Tl<sub>2</sub>Sc<sub>3</sub>Mg<sub>3</sub> (Amm2, orthorhombic) by GGA-PBE → calculated band gap 0.0 eV
MoWN<sub>2</sub> (Pmm2, orthorhombic), (001) in-plane biaxial strain of +3% by PET-OMAD-S (machine-learned potential) → volume 10 Å³/atom
Zr<sub>2</sub>NbO<sub>6</sub> (I4/mmm, tetragonal), (110) plane strained biaxially by +3.6%, remaining dimensions unchanged by GGA-PBE → density of states within about 0.2 eV of the Fermi level 0.607 states/eV per atom, energy relative to the unstrained cell 48.68 meV/atom, mean in-plane stress, positive in tension 18.75 GPa
Mn<sub>3</sub>Co<sub>3</sub>Fe<sub>2</sub> (R-3m, rhombohedral) by GGA-PBEsol → density of states within about 0.2 eV of the Fermi level 1.434 states/eV per atom, spin polarisation near the Fermi level 26.46 %, largest spin moment on one atom 2.392 μB
LaIrGe3 (I4mm), +2% biaxial strain in the (001) plane by MACE-MPA-0 (machine-learned potential) → volume 21 Å³/atom
TiLa<sub>2</sub>O<sub>5</sub> (Pnma, orthorhombic), ε_[100] = -1%, uniaxial by GGA-PBE → volume 16 Å³/atom; vs experimental value: unstrained TiLa2O5 (Pnma): volume 15.32 Å³/atom (diffraction)
WSSe, 2D form, biaxial strain ε<sub>∥</sub> = +0.8% by Stillinger-Weber (force field) (remark: without LO-TO splitting) → top optical phonon 483 cm-1
W<sub>3</sub>Ta<sub>2</sub> (Fmmm, orthorhombic), ε_[100] = +2%, uniaxial by GGA-PBEsol → longest distance from Ta to its first shell of neighbours 3.267 Å, mean transverse strain -0.667 %